Crystal, Symmetry, System, experiment, Functional, Result
LuInP2O8, No. 119, -, -, r2SCAN meta-GGA, volume 11.3 A^3/atom
YZn2Ga, No. 38, -, -, DFT (PBEsol), room-temperature resistivity 29.4 micro-ohm cm
Hg6SSe5, No. 156, -, -, Stillinger-Weber (force field), "elastic tensor component C44 17.68 GPa; Hill-averaged Poisson ratio 0.339; speed of sound (longitudinal, polycrystalline) 3.134 km s⁻¹; shear sound speed (polycrystalline) 1.549 km s⁻¹; θD^el 171.3 K"
zinc-blende ZnSe, -, -1.5% [001] uniaxial strain, unstrained ZnSe (F-43m): volume = 22.76 Å³/atom (diffraction), r2SCAN meta-GGA, volume 22.6 A^3/atom